formula	symmetry	system	lab value	method	remark	result
Rh2GeSi	Pmn21	(100) surface, 6.4 Å film	-	PBE	-	average nearest-neighbor distance 2.379 Å; slab thickness between the outermost nuclei 4.793 Å; minimum nearest-neighbour distance 2.342 Å
LiGeTaO₅	C2/c	-	a = 7.589, b = 8.13, c = 7.509 Å (diffraction structure determination, on the paper's own axes)	PBEsol	-	a 7.607 Å; cell parameter along the b axis 8.122 Å; cell length c 7.505 Å
(100)-oriented GeSi₅ surface	I4̄m2	film thickness: 5.9 Å, termination: H	-	HSE06@PBE	-	ionization potential 5.21 eV
R8 Si	R3̄	v_Si (q = 0) center (site 1 of 2), 32 atoms per supercell	-	PBE	-	average displacement of first-nearest-neighbor atoms away from the defect site 0.116 Å; maximum atomic displacement in the host lattice 0.702 Å
(112̄0)-oriented anti-CdCl2-type Cs₂O surface	R3̄m	thickness t = 6.2 Å	-	BLYP	-	ionization potential 1.23 eV
KHg₂	-	(110)-oriented film, ca. 9 Å thick, outermost mercury exchanged for zinc	-	PBEsol	doubtful	electron work function 2.89 eV
LaIn₂Ga₄	Cmm2	-	-	revPBE	-	computed bandgap 0.00 eV
HfTa₂Nb₃N₆	Pm	-	-	r2SCAN	-	electronic density of states near the Fermi level (within about 0.4 eV) 0.269 states/eV per atom
GeSb₂S₂Te₂	R3m	free-standing 2D crystal, layer count 1	-	rVV10	-	formation enthalpy -0.12 eV atom⁻¹
Mo₄S₃Te₅	Pm	-	-	LDA	-	computed bandgap 0.00 eV
TiMo	Cmmm	(010) surface, 11.7 Å film	-	LDA	-	electron work function 4.80 eV
InGa3C3	P-6m2	-	-	PBEsol	-	electronic density of states near the Fermi level (within about 0.2 eV) 0.266 states/eV per atom; VRH shear modulus G 30.60 GPa; modulus of elasticity (Hill average) 85.10 GPa; c11 230.9 GPa; c12 112.8 GPa; c13 59.17 GPa